Computed values

We ran DFT (PBEsol) on Cu<sub>4</sub>As (I4/m) (+2.4% uniaxial strain along [110]) and found that its V/N is 12 Å³/atom.
We ran rev-vdW-DF2 on LaRh<sub>3</sub>Ga<sub>2</sub> (P6/mmm) and found that its V/N is 18 Å³/atom.
We ran DFT (PBEsol) on BaSr (P63/mmc) and found that its V/N is 55 Å³/atom.
When WMoSiGe<sub>3</sub> (Amm2) is calculated with DFT (r2SCAN), the V/N is 15 Å³/atom.
We ran hybrid DFT (HSE06) on NiCoO2 (R-3m) and found that its V/N is 9 Å³/atom.
When Te<sub>4</sub>AsP<sub>3</sub>Cl<sub>4</sub> (P3m1) is calculated with r²SCAN+D3(BJ) (remark: doubtful: it relaxed to a cell whose proportions differ from the given one's by over 8%), the V/N is 25 Å³/atom.
We ran DFT (r2SCAN) on Na3TeF (Pm-3m) (at 2 GPa) and found that its V/N is 19 Å³/atom.
We ran HISS on Cd<sub>4</sub>HgS<sub>3</sub>Te<sub>2</sub> (R3m) and found that its V/N is 29 Å³/atom.
We ran EAM (force field) on TiMo7 (P4/mmm) (-1% biaxial strain in the (001) plane) and found that its V/N is 16 Å³/atom.
When Mg<sub>3</sub>ZnS<sub>4</sub> (R-3m) is calculated with DFT (LDA), the V/N is 17 Å³/atom.
We ran LAK on Al<sub>4</sub>NP<sub>2</sub>As (P-4m2) and found that its V/N is 18 Å³/atom.
We ran DFT (r2SCAN) on Sc3Al2N5 (C2/m) and found that its V/N is 10 Å³/atom.
We ran DFT (PBEsol) on silver phosphate (P-3m1) (+1% uniaxial strain along [11-20]) and found that its V/N is 14 Å³/atom. Experimentally, unstrained Ag3PO4 (P-43n) has a volume of 13.68 Å³/atom (diffraction).
We ran DFT (LDA) on Ag<sub>5</sub>Al (P4/mmm) (-0.75% uniaxial strain along [100]) and found that its V/N is 16 Å³/atom.
We ran DFT (LDA) on TiO2 (Pna21) and found that its V/N is 24 Å³/atom. In experiments on TiO2 (P42/mnm), the volume is 10.39 Å³/atom (diffraction).
When Sr<sub>2</sub>Pd<sub>2</sub>Ag (Immm) is calculated with TM, the V/N is 24 Å³/atom.